First-principles data

formula & symmetry & case & theory & remark & result & observed \\
\hline
Zr$_{6}$NO$_{2}$(001) & Pnnm, #58 & slab thickness = 9.7 Å & GGA-PBEsol & - & surface energy 1.9 J/m² & - \\
Al$_{8}$GaInP$_{8}$Sb$_{2}$ & C2, #5 & - & r2SCAN+D3(BJ) & doubtful: it includes the strain energy of another functional's geometry & energy of mixing from InAl4P4Sb and GaAl4P4Sb in the Imm2 structure 1.198 meV/atom & - \\
AlB$_{7}$P$_{6}$As$_{2}$ & P3m1, #156 & neutral vacancy on the P sublattice (site 3 of 6), periodic cell with 48 atoms & r²SCAN & - & density of states within about 0.4 eV of the Fermi level 0.187 states/eV per atom & - \\
Pd$_{3}$Co & P4/mmm, #123 & - & HSE & - & density of states within about 0.2 eV of the Fermi level 0.302 states/eV per atom; spin polarisation near the Fermi level -19.24 %; largest spin moment on one atom 2.471 μB & Pd3Co (alloy, Fm-3m): ordered moment = 2 μB (for Co, neutron diffuse scattering) \\
LiNaTe & Pnma, #62 & - & rSCAN & - & theoretical smallest direct gap 3.055 eV & - \\
W$_{3}$V$_{5}$ & Cmmm, #65 & - & rVV10 & - & density of states within about 0.4 eV of the Fermi level 1.196 states/eV per atom & - \\
Mg3Cd2HgS6 & Cm & neutral S vacancy (site 2 of 6), 36-atom cell, from the pure elements & r²SCAN & - & defect formation energy 2.4 eV & - \\
ZrGeO$_{4}$ & C2/c, #15 & In substituting for Ge, 1/4 substitution & DFT-LDA & - & net spin moment of the cell 1 μB; largest spin moment on one atom 0.104 μB & - \\
BeCsCl$_{3}$(110) & C2/m, #12 & slab thickness = 20.9 Å & r²SCAN & - & electron affinity 0.6 eV & - \\
Al$_{9}$CoMo$_{2}$ & P1, #1 & neutral vacancy on the Al sublattice (site 1 of 5), pure-element reservoirs, 36-atom supercell & r²SCAN & - & defect formation energy 1.5 eV & - \\
SrLaCo & Cmcm & - & GGA-PBEsol & - & lowest optical phonon at the zone centre (negative if imaginary) 43.22 cm⁻¹ & - \\
AlPtY & Pnma, #62 & - & OFR2 & - & density of states within about 0.4 eV of the Fermi level 0.545 states/eV per atom & - \\
V$_{2}$Te & P4/nmm, #129 & - & HSE12 & - & density of states within about 0.4 eV of the Fermi level 0.511 states/eV per atom & - \\
Ca2Sn2Se3S & I4/mmm & - & WC & - & energy of formation -1.3 eV per atom & - \\
Hf$_{2}$Ge & I4/mcm, #140 & Cr substituting for Hf, 1/16 substitution & PBEsol+DMFT & - & largest lasting moment of a d shell in the paramagnet 1.809 μB; largest instantaneous moment of a d shell 2.850 μB & - \\
ReBa$_{2}$LiN$_{4}$ & P2$_{1}$/m, #11 & W substituting for Re, x_W = 25% & GGA-PBEsol & - & net spin moment of the cell 1 μB; largest spin moment on one atom 0.317 μB & - \\
Co$_{6}$SiGe$_{2}$ & P$\bar{6}$2m, #189 & Ga substituting for Ge, 1/6 substitution & r²SCAN & - & density of states within about 0.4 eV of the Fermi level 0.825 states/eV per atom; spin polarisation near the Fermi level -68.44 %; net spin moment of the cell 22.34 μB; largest spin moment on one atom 1.450 μB & - \\
WTaN & P3m1, #156 & neutral vacancy on the N sublattice, periodic cell with 27 atoms & r²SCAN & - & mean outward shift of the defect site's first shell of neighbours -0.085 Å; largest shift of a host atom 0.117 Å & - \\
Hg$_{3}$Te$_{2}$Cl$_{2}$ & I2$_{1}$3, #199 & As substituting for Te, 1/8 substitution & r²SCAN & - & lattice constant a 9.535 Å; mean distance from the doped site to its 3 nearest neighbours 2.526 Å; change in volume per atom 1.402 % & - \\
PdRuLaSi$_{2}$ & I$\bar{4}$m2, #119 & Zr substituting for La, 1/9 substitution & r²SCAN & - & lattice constant a 4.126 Å; lattice constant c 10.30 Å; mean distance from the doped site to its 16 nearest neighbours 3.196 Å; change in volume per atom -1.812 % & - \\
OsBaTeO$_{6}$ & P312, #149 & neutral Ba self-interstitial, pure-element reservoirs, 27-atom supercell & rSCAN & doubtful: it includes the strain energy of another functional's geometry & defect formation energy -1.8 eV & - \\
Pt$_{2}$TaS$_{5}$Te & Cm, #8 & - & rev-vdW-DF2 & - & energy of formation -0.5 eV per atom & - \\
PdNaKSe$_{2}$ & Cmc2$_{1}$, #36 & - & PET-OMAD-S (machine-learned potential) & - & bulk modulus 30 GPa & - \\
Sr5InGa5 & P-6m2 & neutral Ga interstitial, 33-atom cell, from the pure elements & GGA-PBEsol & - & defect formation energy 0.8 eV & - \\